Calculated properties

Crystal & Space group & System & Theory & Remark & Highest optical phonon frequency at Γ [cm⁻¹] & expt. \\
\hline
YC & R$\bar{3}$m, #166 & in the unit cell of YB & DFT (r2SCAN) & without LO-TO splitting & 472 & - \\
VFeB2 & Amm2 & at 10 GPa & DFT (r2SCAN) & without LO-TO splitting & 839 & - \\
NiAs-type SnCu & P63/mmc & -2.4% biaxial strain in the (10-10) plane & PET-OMAD-S (machine-learned potential) & without LO-TO splitting & 269 & - \\
ZrPt2Se5Te & Cm & - & r²SCAN+D3(BJ) & without LO-TO splitting & 265 & - \\
MgCu$_2$SnOSe$_3$ & Cm, #8 & - & DFT (r2SCAN) & without LO-TO splitting & 528 & - \\
Cd$_3$BeSeTe$_3$ & Pmm2, #25 & - & PET-OMAD-S (machine-learned potential) & without LO-TO splitting & 443 & - \\
Sn$_2$ZrS$_4$Se$_2$ & P3m1, #156 & - & MACE-MPA-0+D3(BJ) (machine-learned potential) & without LO-TO splitting & 337 & - \\
SnPbSi2Te6 & P312 & - & rVV10 & without LO-TO splitting & 432 & - \\
K$_3$F$_2$Br & Immm, #71 & +4.5% [100] uniaxial strain & hybrid DFT (HSE06) & without LO-TO splitting & 216 & - \\
IrAsTe & Pmn2$_1$, #31 & - & DFT (PBEsol) & without LO-TO splitting & 271 & - \\
BaPt3Ag2 & P6/mmm & on the lattice of BaPt3Cu2 & DFT-LDA & without LO-TO splitting & 329 & - \\
ordered Cd$_{0.8}$Hg$_{0.2}$Se$_{0.4}$Te$_{0.6}$ & Imm2, #44 & - & Stillinger-Weber (force field) & without LO-TO splitting & 248 & - \\
SrO$_2$ & Cmcm, #63 & +2.25% strain along the [001] axis, no transverse cell relaxation & DFT (r2SCAN) & without LO-TO splitting & 887 & unstrained SrO2 (I4/mmm): highest zone-centre phonon 865 cm⁻¹ (powder, Raman) \\
ordered In$_{0.5}$Al$_{0.5}$P$_{0.75}$As$_{0.25}$ & R3m, #160 & ε$_{biax}$ = +3% in the (0001) plane, all other strains zero & DFT (r2SCAN) & without LO-TO splitting & 422 & - \\
EuZnSi & P6$_3$/mmc, #194 & - & DFT (PBEsol) & without LO-TO splitting & 322 & - \\
Cs$_2$RbTlF$_4$ & P2/m, #10 & - & PET-MAD-S 1.6+D3(BJ) (machine-learned potential) & without LO-TO splitting & 237 & - \\